Calculated properties

1. 3R-LiTiS2 [R-3m]: PET-OMat-S (machine-learned potential) shear modulus (Hill average) 39.96 GPa, Young's modulus (Hill average) 98.92 GPa, elastic constant C11 123.7 GPa, elastic constant C12 22.83 GPa, elastic constant C13 38.73 GPa, elastic constant C33 118.2 GPa
2. monoclinic PtCrO₂ [C2/m]: SevenNet-l3i5 (machine-learned potential) (remark: doubtful) shear modulus (Hill average) 49.24 GPa, Young's modulus (Hill average) 133.8 GPa, highest zone-centre vibration of the computed cell 689.4 cm⁻¹, Poisson's ratio (Hill average) 0.358, longitudinal speed of sound in a polycrystal 4.755 km/s, transverse speed of sound in a polycrystal 2.233 km/s
3. HfWO5 [Pmma]: CHGNet 0.3.0 (machine-learned potential) shear modulus (Hill average) 80.02 GPa, Young's modulus (Hill average) 211.6 GPa, Poisson's ratio (Hill average) 0.322, longitudinal speed of sound in a polycrystal 6.154 km/s, transverse speed of sound in a polycrystal 3.153 km/s, elastic Debye temperature 446.8 K
4. trigonal ordered Mg₀.₂₅Zn₀.₇₅S [P3m1]: PET-MAD-S 1.6+D3(BJ) (machine-learned potential) shear modulus (Hill average) 28.54 GPa, Young's modulus (Hill average) 75.71 GPa, elastic constant C11 113.3 GPa, elastic constant C12 55.98 GPa, elastic constant C13 45.37 GPa, elastic constant C33 134.9 GPa
5. hexagonal HfCo₃P₂ [P6/mmm]: MACE-MPA-0 (machine-learned potential) shear modulus (Hill average) 103.6 GPa, Young's modulus (Hill average) 270.1 GPa, elastic constant C11 372.4 GPa, elastic constant C12 160.2 GPa, elastic constant C13 145.1 GPa, elastic constant C33 423.8 GPa
6. L12 LaPd3 [Pm-3m]: CHGNet 0.3.0 (machine-learned potential) shear modulus (Hill average) 16.68 GPa, Young's modulus (Hill average) 47.49 GPa, elastic constant C11 122.3 GPa, elastic constant C12 94.63 GPa, elastic constant C44 18.91 GPa, Poisson's ratio (Hill average) 0.424
7. cubic SnC₇ [P4̄3m]: GGA-PBE shear modulus (Hill average) 195.2 GPa, Young's modulus (Hill average) 470.1 GPa, elastic constant C11 502.6 GPa, elastic constant C12 145.8 GPa, elastic constant C44 207.3 GPa
8. orthorhombic CoCu₃Al₃ [Imm2]: MACE-MPA-0 (machine-learned potential) shear modulus (Hill average) 43.58 GPa, Young's modulus (Hill average) 116.7 GPa, Poisson's ratio (Hill average) 0.339, longitudinal speed of sound in a polycrystal 5.395 km/s, transverse speed of sound in a polycrystal 2.666 km/s, elastic Debye temperature 381.0 K
9. orthorhombic ordered Sn₀.₅Si₀.₅O₂ [Cmmm], in the unit cell of GeSiO₄: rigid-ion Morse (force field) shear modulus (Hill average) 167.4 GPa, Young's modulus (Hill average) 446.0 GPa
10. tetragonal ordered Ge₀.₅Si₀.₅O₂ [I4̄]: r2SCAN meta-GGA shear modulus (Hill average) 25.01 GPa, Young's modulus (Hill average) 57.89 GPa, elastic constant C11 72.97 GPa, elastic constant C12 -18.97 GPa, elastic constant C13 22.30 GPa
11. zinc-blende GaN [F-43m]: GGA-PBE shear modulus (Hill average) 103.2 GPa, Young's modulus (Hill average) 257.8 GPa, elastic constant C11 252.5 GPa, elastic constant C12 129.8 GPa, elastic constant C44 146.3 GPa; vs measured: C11 285 GPa (4.7 K, picosecond acoustics); GaN (F-43m): Young's modulus 293 GPa (film, Berkovich nanoindentation), C12 149 GPa (film, 515 nm, 295 K, surface Brillouin scattering), C44 157.7 GPa (film, 515 nm, 295 K, surface Brillouin scattering); GaN (P63mc): shear modulus 120 GPa (isotropic average)
12. rhombohedral ordered In₀.₄Sc₀.₆N [R3̄m]: PET-OMAD-S (machine-learned potential) shear modulus (Hill average) 122.2 GPa, Young's modulus (Hill average) 302.1 GPa, elastic constant C11 375.7 GPa, elastic constant C12 108.7 GPa, elastic constant C13 95.77 GPa, elastic constant C33 363.5 GPa